Calculated properties

tetragonal CuMg [P4/mmm] / DFT (PBEsol) / density of states within about 0.4 eV of the Fermi level 0.294 states/eV per atom / Drude plasma energy (mean over directions) 8.552 eV / Drude plasma energy (in the basal plane) 8.551 eV / Drude plasma energy (along c) 8.554 eV / resistivity times mean free path, ρλ (mean over directions) 8.217 10⁻¹⁶ Ω m² / resistivity times mean free path, ρλ (in the basal plane) 8.199 10⁻¹⁶ Ω m²
monoclinic AuCuBa4O4Cl2 [C2/m] / PBEsol+D3(BJ) (remark: doubtful) / hole mass (harmonic mean over directions) 8.401 m_e
orthorhombic Sn2CuAuPt4 [Amm2], in the Ni4AuCuSn2 lattice / r2SCAN+rVV10 / density of states within about 0.2 eV of the Fermi level 0.359 states/eV per atom
HfPbSi2CGe3 [Cm] / DFT (PBEsol) / density of states within about 0.2 eV of the Fermi level 0.255 states/eV per atom / shear modulus (Hill average) 31.40 GPa / Young's modulus (Hill average) 81.73 GPa / Poisson's ratio (Hill average) 0.301 / longitudinal speed of sound in a polycrystal 4.011 km/s / transverse speed of sound in a polycrystal 2.138 km/s
tetragonal V2BaP2 [I4/mmm] / PET-OMat-S (machine-learned potential) / elastic constant C44 54.65 GPa / Poisson's ratio (Hill average) 0.282
wurtzite zinc(II) oxide / HSE06 hybrid DFT / computed band gap 2.5 eV [measured: band gap 3.37 eV (powder, 10 K, photoluminescence)]
SrBiSe3 [C2/m] / DFT-LDA / volume 31 Å³ per atom
rhombohedral B2PSb [R3m] / SCAN / computed band gap 0.6 eV
rhombohedral Ir3La2Ge [R-3m] / vdW-DF-cx (remark: doubtful: it includes the strain energy of another functional's geometry) / formation energy -0.8 eV per atom
monoclinic NaK2RbBr4 [P2/m] / HSE06 hybrid DFT / computed band gap 5.3 eV
tetragonal Ga2MgGe [P4/mmm] / HSE06 hybrid DFT / computed band gap 0.0 eV
trigonal Pb2BaS3 [P-3m1] / PET-OMat-S (machine-learned potential) (remark: without LO-TO splitting) / highest zone-center phonon frequency 230 cm⁻¹
CaCdMgSi2 [I-4m2] / r2SCAN meta-GGA / lowest optical phonon at the zone centre (negative if imaginary) 79.35 cm⁻¹
Hf8AlPb3 [P422] / PET-OMat-S (machine-learned potential) / formation energy -0.1 eV per atom
trigonal GaCsPH [P3m1] / DFT (PBEsol) / mean electron effective mass 0.15 electron masses
rhombohedral MoTaCN [R3m] / PET-OMAD-S (machine-learned potential) / lowest optical phonon at the zone centre (negative if imaginary) 156.1 cm⁻¹
trigonal Rh2Al3 [P-3m1] / DFT (PBEsol) / volume 15 Å³ per atom
tetragonal Mo2LaSi2C [P4/mmm] / HSE06 hybrid DFT / formation energy -0.5 eV per atom
monoclinic VNb5 [C2/m] / r2SCAN+SOC / volume 17 Å³ per atom
orthorhombic Ni4CoMn [Pmm2] / vdW-DF2 / formation energy 0.0 eV per atom
rhombohedral PdSrH2 [R-3m], in the BaPdH2 lattice / PET-OMat-S (machine-learned potential) (remark: without LO-TO splitting) / highest zone-center phonon frequency 1770 cm⁻¹
triclinic Ga2MgSe2Te2 [P1] / DFT-LDA (remark: doubtful) / hole mass (harmonic mean over directions) 0.307 m_e
tetragonal Os2LaSi2 [I4/mmm], in the TbOs2Si2 lattice / DFT-LDA / density of states within about 0.4 eV of the Fermi level 0.519 states/eV per atom
rhombohedral Sn4Co2Mn [R-3m] / MACE-MPA-0 (machine-learned potential) / elastic constant C44 26.60 GPa / Poisson's ratio (Hill average) 0.406 / longitudinal speed of sound in a polycrystal 3.361 km/s / transverse speed of sound in a polycrystal 1.334 km/s / elastic Debye temperature 171.2 K
Mg3CdO4 [Pmmm] / r2SCAN meta-GGA / longest distance from Mg to its first shell of neighbours 2.225 Å
RbCdYBr5Cl [P1] / r2SCAN meta-GGA / mean electron effective mass 0.66 electron masses
orthorhombic Rh2TaB4 [Immm] / DFT (PBEsol) (remark: without LO-TO splitting) / highest zone-center phonon frequency 756 cm⁻¹
rhombohedral Sc2ZnO [R3m], in the MgSc2O lattice / DFT (PBEsol) / lowest optical phonon at the zone centre (negative if imaginary) 76.77 cm⁻¹
tetragonal Ru2LaSiAs [I4mm], (001) plane strained biaxially by +1% / LDA+SOC / density of states within about 0.2 eV of the Fermi level 0.449 states/eV per atom
Li2MnSnSe4 [I-4] / DFT (PBEsol) / bulk modulus 33 GPa
tetragonal CuAuAl4 [I422] / r2SCAN meta-GGA / density 6.425 g/cm³ / mean distance to the nearest neighbour 2.603 Å / lattice constant a 6.164 Å / lattice constant c 5.012 Å / mean distance from the Al site to its 15 nearest neighbours 3.006 Å
tetragonal Ti3Sr4O10 [I4/mmm] / AM05 / volume 13 Å³ per atom